DFT results

Formula	Space group	System	Functional	Remark	Calculated electronic band gap [eV]	expt.
hexagonal CdF6Mo	P6_3/mmc	-	DFT-HSE06	-	0.00	-
UAl3	Pm-3m	+2.25% uniaxial strain along [001]	DFT-HSE06	not the ground state	0.00	unstrained UAl3 (Pm-3m): band gap 0 eV (a metal, no gap)
rhombohedral Ca3Pd8Pt	R-3m	-	DFT-HSE06	-	0.00	-
Cs2SrS2O8	R-3m	-	DD-RSH-CAM	-	10.10	-
tetragonal InKSe2	I-42d	-	DD-r2SCANH	-	2.95	InKSe2 (C2/c): optical gap 2.71 eV (at an unstated temperature, from a Tauc plot of absorption, on a film)
tetragonal ordered In0.8Al0.2P	I-4m2	-	DFT-PBEsol	-	0.96	In0.8Al0.2P (P63mc): band gap 1.8 eV (nanostructure, 300 K, broad cathodoluminescence peak assigned to the shell)
triclinic S6SeTeTi4	P1	using the Mo4S6TeSe cell parameters	TM	-	0.00	-
Ta5Fe4Cu	P4/mmm	on the lattice of Hf5Fe4Cu	DFT-HSE06	-	0.00	-
trigonal Bi2Lu3P	P-3m1	(0001) biaxial strain, ε∥ = -2.25%, ε⊥ = 0	DFT-r2SCAN	-	0.00	-
monoclinic BeCd4MgS6	Cm	using the MgBeHg4S6 cell parameters	TASK	-	3.35	-
MnO3Ti-II	-	7.5 GPa	DFT-r2SCAN	-	1.50	-
cubic LiNiPdSc	F-43m	using the MgScPdNi cell parameters	DFT-r2SCAN	-	0.00	-
TeSO4	C2/c	at 2 GPa	HSE06+D3	-	3.85	-
BaSrLaTaO6	Cm	-	vdW-DF-C09	-	3.62	-
KYbS2	P63/mmc	-	DD-PBE0	4f levels left out	3.75	-
KAgO2	Pmmm	-1% biaxial strain in the (001) plane	SCAN	-	1.03	-
rhombohedral AlCuS2	R-3m	-	B1WC	-	2.56	AlCuS2 (chalcopyrite, I-42d): band gap 3.5 eV (direct)
monoclinic CdHgMg2SeTe3	Pm	-	DFT (LDA)	-	0.91	-
tetragonal Fe4RuV5	P4/mmm	-	DFT-PBEsol	-	0.00	-
tetragonal germanium diselenide	I-42d	-1% (110) biaxial strain	DFT-HSE06	-	2.63	unstrained GeSe2 (P21/c): band gap 2.74 eV (at an unstated temperature)
trigonal CuGaP2Se6	P-31c	-	B3LYP	-	1.53	-
rhombohedral C2CaO6Sn	R-3	-1.5% (0001) biaxial strain	DFT-HSE06	-	4.63	-
tetragonal Ni4S4Sn	I-42m	-	DFT-HSE06	-	0.00	-
tetragonal ILa2O4Yb	P4/mmm	(001) biaxial strain, ε∥ = +3%, ε⊥ = 0	DFT-r2SCAN	4f levels left out	3.20	-
tetragonal Mo2N2SiTi	P4mm	using the CrMo2SiN2 cell parameters	DFT-HSE06	-	0.00	-
Cs2NaIrO6	Fm-3m	-	DFT-PBEsol	-	0.46	-
rhombohedral B3Ga4Sb7	R3	-	DFT (LDA)	-	0.54	-
monoclinic AsGaNa	C2/m	-	DFT-HSE06	-	0.71	-
hexagonal CdCeCu	P-62m	-	DFT-HSE06	-	0.00	-
C7H7ClN2O	P-1	-	RS-DDH	-	5.07	-
tetragonal Fe3Pt2	I4/mmm	-	PBEsol+DMFT	-	0.00	-
W4Ru5Ag	C2/m	-	DFT-HSE06	-	0.00	-